First-principles data

Crystal & Symmetry & System & measured & Theory & Remark & Result \\
\hline
MgCd$_{4}$S$_{2}$Se$_{3}$ & Imm2, #44 & -1.5% biaxial strain in the (001) plane & - & r²SCAN0 & - & theoretical direct band gap 2.892 eV \\
L12 Ni$_{3}$Pd & - & - & - & LDA & - & elastic stiffness c12 197.9 GPa; elastic stiffness c44 136.7 GPa; maximum spin magnetic moment on a single atom 0.658 μ_B; Poisson's ratio (Voigt–Reuss–Hill average) 0.317; v$_{L}$ (polycrystal) 5.966 km s⁻¹; transverse sound velocity v$_{t}$ of the polycrystalline aggregate 3.090 km s⁻¹ \\
Ba$_{2}$CoAgC & P4/mmm, #123 & at 6 GPa & - & PBEsol & - & lowest zone-centre optic mode frequency (negative when imaginary) -29.57 cm-1 \\
Ga$_{4}$In & C2/m, #12 & - & - & PBEsol & - & volume per atom 20.6 A^3/atom \\
Sn2GePb9 & P3m1 & - & - & r²SCAN+rVV10 & - & theoretical energy band gap 0.00 eV \\
Ba4Zn2Bi3P & Cm & - & - & MACE-MPA-0 (machine-learned potential) & without LO-TO splitting & top zone-centre optical mode 215 cm-1 \\
CuAl2-type FeGe$_{2}$ & - & at 9 GPa & - & r2SCAN & - & volume change -6.950 % \\
Li2O & P-3m1 & - & Li2O (antifluorite, Fm-3m): highest zone-centre phonon 520 cm⁻¹ (powder, Raman spectroscopy) & rev-vdW-DF2 & without LO-TO splitting & top zone-centre optical mode 528 cm-1 \\
Ca$_{2}$MgPAs & Cmc2$_{1}$, #36 & - & - & HSE06 & - & theoretical energy band gap 2.05 eV \\
cadmoselite (CdSe) & - & +0.8% biaxial strain in the (11-20) plane & - & r2SCAN & - & strain energy 0.628 meV per atom; ⟨σ$_{∥}$⟩ (tension positive) 0.566 GPa \\
CuPt-ordered GaAlAs$_{2}$ & R3m, #160 & +1.5% biaxial strain in the (0001) plane & - & r2SCAN & - & lattice parameter a 4.072 Å; lattice parameter c 19.51 Å; ρ 4.383 g/cm³; mean distance to the closest neighbouring atom 2.460 Å; shortest bond length from As to its first coordination sphere 2.459 Å; maximum distance from As to its first-shell neighbors 2.485 Å \\
Zn$_{3}$SnTe$_{4}$ & I$\bar{4}$2m, #121 & - & - & PBEsol & - & theoretical energy band gap 0.15 eV \\